First-principles data

compound  symmetry  system  lab value  theory  remark  calculated energy band gap [eV]
4H-silicon carbide  P6<sub>3</sub>mc, hexagonal  [1-100] axis strained uniaxially by +1.6%  unstrained SiC (4H, P63mc): band gap = 3.23 eV (indirect)  GW (G0W0@PBE)  -  2.99
AgInO<sub>3</sub>  R3m, rhombohedral  fixed CuInO<sub>3</sub> cell  -  GGA-PBEsol  -  0.00
MnCo<sub>3</sub>Pt<sub>2</sub>Pd<sub>2</sub>  Pmmm, orthorhombic  -  -  DFT-LDA  -  0.00
Cs<sub>3</sub>ZnCl<sub>5</sub>  I4/mcm, tetragonal  fixed Rb<sub>3</sub>ZnCl<sub>5</sub> cell  -  DFT-LDA  -  4.53
GeSiN<sub>2</sub>O  P2<sub>1</sub>, monoclinic  (001) biaxial strain, ε<sub>∥</sub> = +2.4%, ε<sub>⊥</sub> = 0  -  DFT-LDA  -  3.48
Th<sub>3</sub>Ge<sub>2</sub>  P4/mbm, tetragonal  -0.75% equibiaxial strain in (001)  -  GGA-PBEsol  -  0.00
LaYAl<sub>2</sub>O<sub>6</sub>  I-42m, tetragonal  [110] axis strained uniaxially by +2.4%  -  PBE0@PBE  -  6.16
InAl<sub>2</sub>Sb<sub>3</sub>  P3m1, trigonal  pressurized to 1.5 GPa  -  r²SCAN  -  1.21
Ga5Al3S8  P3m1  on the lattice of Ga5Al3Se8  -  r²SCAN  -  1.45
ZrNb<sub>4</sub>AlN<sub>6</sub>  P3m1, trigonal  -  -  GGA-PBE  -  0.00
CaZnO<sub>2</sub>  P-4m2, tetragonal  -1.5% equibiaxial strain in (001)  -  PBE0@PBE  -  3.88
Al2O3  R3m  +1.5% biaxial strain in the (0001) plane  unstrained Al2O3 (α, R-3c): band gap = 8.8 eV (300 K)  HSE06@PBE  -  5.76
scheelite lanthanum niobate  -  -  LaNbO4 (monoclinic fergusonite, C2/c): band gap = 4.35 eV (powder, UV-vis diffuse reflectance)  r2SCANh  doubtful: the step to a band edge, which was taken from another method's bands, may not hold here  5.50
LiBa<sub>3</sub>N  P6<sub>3</sub>/mmc, hexagonal  -  -  HSE  -  0.00
ScGeSbTe<sub>4</sub>  Cmme, orthorhombic  -  -  GGA-PBEsol  -  0.00
HfZrTi<sub>2</sub>O<sub>8</sub>  Imm2, orthorhombic  -  -  r2SCANh  -  3.65
MgGe2PbO5  P3m1  -  -  DFT-LDA  doubtful: the gap is so narrow that the bands may be crossed or inverted  0.04
Ga<sub>2</sub>TeSe  P-3m1, trigonal  [1-100] axis strained uniaxially by -1.5%  GaTe0.5Se0.5 (alloy, monoclinic, C2/m): band gap = 1.8 eV (nanostructure, photoluminescence)  PBE0  -  1.76
Co<sub>2</sub>NiCu  Imm2, orthorhombic  +1.2% [100]/[010] shear strain  -  r²SCAN  -  0.00
zinc blende aluminum antimonide  -  fixed GaSb cell  unstrained AlSb (F-43m): band gap = 1.6 eV (300 K)  GGA-PBE  -  1.26
MnMoN<sub>2</sub>  P6<sub>3</sub>/mmc, hexagonal  -  -  HSE  -  0.00
ScAlN<sub>2</sub>  P3m1, trigonal  -  -  HSE  -  4.35
HZO  P-4m2, tetragonal  -  -  GW (G0W0@PBE)  -  5.92
Sc2AlB3N6  P3m1  on the lattice of Ga2AlB3N6  -  r2SCAN+D3(BJ)  -  0.00